| formula | space group | case | functional | remark | bulk modulus B0 [GPa] | experiment |
|---|---|---|---|---|---|---|
| Ga2Lu3RuZn3 | #189 | same cell size and shape as Sc3RuGa2Zn3 | PET-OMat-S (machine-learned potential) | - | 111 | - |
| CF2Sc2 | #164 | - | r2SCAN+rVV10 | doubtful | 89 | - |
| Ag2MgSc4Zn | #166 | - | hybrid DFT (HSE06) | - | 73 | - |
| GaMn8 | #139 | - | MACE-MPA-0 (machine-learned potential) | - | 132 | - |
| alpha-scandium | - | - | DFT (PBEsol) | - | 57 | bulk modulus = 56.6 GPa (CRC Handbook value) |
| BeGa2N4Si | #121 | - | PET-OMat-S (machine-learned potential) | - | 189 | - |
| GeHgSr2 | #123 | ordered P4/mmm structure with 67% unlike-atom pairs | DFT (PBEsol) | - | 38 | - |
| Hg3Se2Te | #157 | - | PET-OMAD-S (machine-learned potential) | - | 45 | - |
| Ag2Br2HgI2 | #1 | - | PET-OMat-S (machine-learned potential) | - | 10 | - |
| carbon monoxide | #225 | - | optPBE-vdW | - | 163 | CO (P63/mmc): bulk modulus = 1.338 GPa (single crystal, 67.6 K, adiabatic) |
| In4NiPd5 | #12 | same cell size and shape as NiAu5In4 | DFT (PBEsol) | - | 70 | - |
| Li5HCl4 | I4/mmm | - | DFT (PBEsol) | - | 34 | - |
| Cd3SSe5Zn3 | #156 | - | PET-OMat-S+D3(BJ) (machine-learned potential) | - | 56 | - |
| Co2Ge2Nb | #127 | - | SevenNet-l3i5 (machine-learned potential) | - | 186 | - |
| Ti3Sn | Pm-3m | - | DFT (PBEsol) | - | 123 | - |
| Mg2Mn2S3Te | #160 | - | PET-OMat-S (machine-learned potential) | - | 50 | - |
| CrFeIr2 | #47 | - | DFT (LDA) | - | 311 | - |
| Mg2PbS3 | #164 | - | MACE-MPA-0 (machine-learned potential) | - | 65 | - |
| InGaSSe | P3m1 | - | DFT (LDA) | - | 33 | - |
| Ti2MoAl3 | Cmmm | - | EAM (force field) | - | 63 | - |
| AlIr2Sc | #225 | same cell size and shape as ScIr2Cd | PET-MAD-S 1.6 (machine-learned potential) | - | 138 | - |
| Ag4Cl5Cu | #160 | - | MACE-MPA-0 (machine-learned potential) | - | 31 | - |
| Ni3Ti5 | #229 | - | PET-OMat-S (machine-learned potential) | - | 135 | - |
| CSnTaZr | #156 | ordered P3m1 structure with 33% unlike-atom pairs | MACE-MPA-0 (machine-learned potential) | - | 162 | - |
| AlCo3Mo2 | #123 | - | MACE-MPA-0 (machine-learned potential) | - | 250 | - |
| Ba5OSb2Te | #123 | - | MACE-MPA-0 (machine-learned potential) | - | 32 | - |
| Ga6MnOs6 | #71 | - | PET-OMat-S (machine-learned potential) | doubtful: it relaxed to a cell whose proportions differ from the given one's by over 8% | 170 | - |
| CN4NbTi4 | #160 | - | MACE-MPA-0 (machine-learned potential) | - | 277 | - |
| Cu9Se8 | #225 | - | SevenNet-l3i5 (machine-learned potential) | - | 58 | - |
| BrCa3Cl2Sb | #123 | - | hybrid DFT (HSE06) | - | 33 | - |
| As3BiY4 | #65 | - | PET-OMat-S (machine-learned potential) | - | 68 | - |
| Cl6ISb | #113 | - | SevenNet-l3i5+D3(BJ) (machine-learned potential) | - | 7 | - |